When RhYTe (F-43m) (lattice parameters set to ScRhTe values) is calculated with DFT (r2SCAN), the calculated smallest direct gap is 1.234 eV.

When Na2Rb4AsP (P-6m2) (lattice parameters set to K4Na2AsP values) is calculated with DFT (r2SCAN), the calculated smallest direct gap is 0.820 eV.

When Rb2HfIBr5 (I4mm) is calculated with DD-RSH-CAM, the calculated smallest direct gap is 5.207 eV.

When InLuS2 (P63/mmc) (lattice parameters set to ScInS2 values) is calculated with DFT (r2SCAN), the calculated smallest direct gap is 1.990 eV.

We ran HISS on ZrCa6Se8 (Fm-3m) ((111) in-plane biaxial strain of +2.4%, no out-of-plane cell relaxation) and found that its calculated smallest direct gap is 2.963 eV.

We ran DFT (r2SCAN) on Cu2MgGeTe4 (I-42m) (lattice parameters set to MgCu2SiTe4 values) and found that its calculated smallest direct gap is 0.439 eV.

When HfSn2SiO6 (R3) ((0001) in-plane biaxial strain of -3%, no out-of-plane cell relaxation) is calculated with evGW0@r²SCAN, the calculated smallest direct gap is 4.505 eV.

We ran hybrid DFT (HSE06) on NaSbTe2 (R3m) and found that its calculated smallest direct gap is 1.485 eV. In the lab, NaSbTe2 (alloy, Fm-3m) shows a band gap of 0.47 eV.

When AlNbO4 (F-43m) is calculated with HISS, the calculated smallest direct gap is 7.367 eV.

When SiC (Pnnm) is calculated with evGW@r²SCAN, the calculated smallest direct gap is 2.746 eV. Measurements on SiC (cubic, F-43m) find a smallest direct gap of 6.0 eV (300 K).

When YAgSSe (R3m) (lattice parameters set to NaYSSe values) is calculated with hybrid DFT (HSE06), the calculated smallest direct gap is 3.193 eV.

When Sr4TeSe3 (R-3m) is calculated with r²SCAN+D3(BJ), the calculated smallest direct gap is 2.717 eV.

When Au2AgAsS4 (I-42m) is calculated with HISS+SOC, the calculated smallest direct gap is 0.600 eV.

We ran DFT (r2SCAN) on Al2InP2Sb (I-4m2) (pressurized to 8 GPa) and found that its calculated smallest direct gap is 1.348 eV.

When AlInScN3 (P3m1) (pressurized to 4 GPa) is calculated with hybrid DFT (HSE06), the calculated smallest direct gap is 3.512 eV.

We ran HSE06+D3 on PbCl4 (I-42m) (pressurized to 3 GPa) and found that its calculated smallest direct gap is 2.872 eV.

When AuRbSeS2 (C2/c) is calculated with DD-RSH-CAM, the calculated smallest direct gap is 3.279 eV.

When rhombohedral GeTe (under biaxial strain of +0.5% in the (0001) plane) is calculated with hybrid DFT (HSE06), the calculated smallest direct gap is 1.075 eV.

We ran SCAN0 on SnIn2MgO6 (R3) (-0.5% strain applied along the [1-100] axis) and found that its calculated smallest direct gap is 4.583 eV.

When GaHg2NaTe4 (I-42m) (lattice parameters set to AgHg2GaTe4 values) is calculated with hybrid DFT (HSE06), the calculated smallest direct gap is 1.096 eV.

When HfBaN2 (I-42d) (lattice parameters set to BaTiN2 values) is calculated with M05-2X, the calculated smallest direct gap is 6.057 eV. When unstrained HfBaN2 (P4/nmm) is measured, the smallest direct gap is 2.18 eV (298 K, diffuse reflectance).

We ran hybrid DFT (HSE06) on AlGaN2 (Pmmn) ((100) in-plane biaxial strain of -3%, no out-of-plane cell relaxation) and found that its calculated smallest direct gap is 4.038 eV.

When Ba2PI (P-3m1) is calculated with DFT (r2SCAN), the calculated smallest direct gap is 1.709 eV.

We ran r²SCAN+rVV10 on SnZrBa2O6 (Fm-3m) and found that its calculated smallest direct gap is 4.947 eV. Experiment gives BaZr0.5Sn0.5O3 (alloy, Pm-3m) a band gap of 4.2 eV (UV-vis diffuse reflectance at room temperature).

When Mg3STe2 (Imm2) is calculated with evGW0@r²SCAN, the calculated smallest direct gap is 3.809 eV.

We ran hybrid DFT (HSE06) on InBa2O3F (P4/nmm) (under biaxial strain of +1% in the (001) plane) and found that its calculated smallest direct gap is 4.328 eV.

When Cd3ZnMg2Se3Te3 (Cm) is calculated with HISS, the calculated smallest direct gap is 1.874 eV.

We ran PBEsol+D3(BJ) on Ca5B3O9F (Cm) (-1.5% strain applied along the [010] axis) and found that its calculated smallest direct gap is 4.208 eV.

When La2CdSiO6 (R-3) is calculated with SCAN0, the calculated smallest direct gap is 6.995 eV.

When Hf4N4At3Br (Fmm2) is calculated with HSE06+D3(BJ), the calculated smallest direct gap is 2.132 eV.

When InCd2PN4 (Pmn21) is calculated with hybrid DFT (HSE06), the calculated smallest direct gap is 1.429 eV and the hole mass (harmonic mean over directions) is 1.076 m_e.

We ran hybrid DFT (HSE06) on BaHBrCl (Pm) (under biaxial strain of +1% in the (001) plane) and found that its calculated smallest direct gap is 6.245 eV.